First-principles data

At the PBE level, K2O6TaW (Fm-3m, no. 225) shows a cell volume per atom of 12.7 Å^3/atom.

At the HSE06 level, Li3O8Y3Zr (C222, no. 21) shows a cell volume per atom of 13.1 Å^3/atom.

At the r2SCAN level, NbMnAs (Pnma) shows a cell volume per atom of 15.0 Å^3/atom.

At the r²SCAN+rVV10 level, CsF4Ti (Pmma, no. 51) shows a cell volume per atom of 16.9 Å^3/atom. Measurements on CsF4Ti (P4/nmm) find a volume of 16.91 Å³/atom (diffraction).

At the PBE level, Mn3Ni2O8 (C2/m, no. 12) shows a cell volume per atom of 10.0 Å^3/atom.

At the r²SCAN+U+rVV10 level, F5H3Mn (C2, no. 5) shows a cell volume per atom of 11.3 Å^3/atom.

According to r2SCAN, BePTi (P4/nmm, no. 129) has a cell volume per atom of 12.1 Å^3/atom.

According to r2SCAN, CdHg4S5 (P3221, no. 154) has a cell volume per atom of 24.5 Å^3/atom.

At the r2SCAN level, Li2SnSeS2 (Cmc21) shows a cell volume per atom of 23.4 Å^3/atom.

At the r2SCAN level, ScSiZn (Pnma, no. 62) shows a cell volume per atom of 16.5 Å^3/atom.

At the r²SCAN+rVV10 level, CdInAlSe4 (I-4) shows a cell volume per atom of 27.3 Å^3/atom.

At the r²SCAN+rVV10 level, Al3Os2 (I4/mmm, no. 139) shows a cell volume per atom of 13.6 Å^3/atom.

According to r²SCAN+rVV10, MnTe4Zn3 (P-43m, no. 215) has a cell volume per atom of 28.9 Å^3/atom.

According to HSEsol, Al3InSe5 (R32, no. 155) has a cell volume per atom of 26.0 Å^3/atom.

At the r2SCAN level, CoPd (Pm-3m, no. 221) shows a cell volume per atom of 13.7 Å^3/atom.

At the r²SCAN+rVV10 level, SrGeTeO6 (P312) shows a cell volume per atom of 13.3 Å^3/atom. Measurements on it find a volume of 13.34 Å³/atom (diffraction).

According to r2SCAN, F2Na5O4V (P21, no. 4) has a cell volume per atom of 14.3 Å^3/atom.

According to r2SCAN, F6PoRa (R-3m, no. 166) has a cell volume per atom of 17.4 Å^3/atom.

According to r²SCAN+rVV10, Mn5Ge3O12 (R3) has a cell volume per atom of 10.2 Å^3/atom.

At the PBE level, BaCaP2S6 (P-1, no. 2) shows a cell volume per atom of 25.1 Å^3/atom.

At the r²SCAN+U+rVV10 level, TlCoCl3 (P63/mmc) shows a cell volume per atom of 23.8 Å^3/atom.

At the PBE level, IrLi2Si3 (P63/mmc, no. 194) shows a cell volume per atom of 14.3 Å^3/atom.

According to r2SCAN, Na3Ga5O9 (C2) has a cell volume per atom of 11.3 Å^3/atom.

At the PBE level, Cs2Hg3I8 (Cm, no. 8) shows a cell volume per atom of 52.7 Å^3/atom. Measurements on it find a volume of 45.23 Å³/atom (294 K, diffraction).

According to r2SCAN, LaTiBO5 (P31) has a cell volume per atom of 12.0 Å^3/atom.

According to r2SCAN, SrZn (Pnma, no. 62) has a cell volume per atom of 31.4 Å^3/atom.

According to r²SCAN+U+rVV10, ClIV (P213, no. 198) has a cell volume per atom of 24.5 Å^3/atom.

According to r²SCAN+U, F2FeO6S2 (P-1, no. 2) has a cell volume per atom of 14.3 Å^3/atom.

At the r2SCAN level, AgLiO2 (Imm2, no. 44) shows a cell volume per atom of 12.3 Å^3/atom.

According to r2SCAN, KO5RbSrW (Ama2, no. 40) has a cell volume per atom of 18.2 Å^3/atom.

According to r2SCAN, VRh (P4/mmm) has a cell volume per atom of 13.4 Å^3/atom. Experimentally, it has a volume of 13.58 Å³/atom (diffraction).

According to PBE, F3In (Fd-3m, no. 227) has a cell volume per atom of 22.3 Å^3/atom. In the lab, F3In (R-3c) shows a volume of 15.19 Å³/atom (diffraction).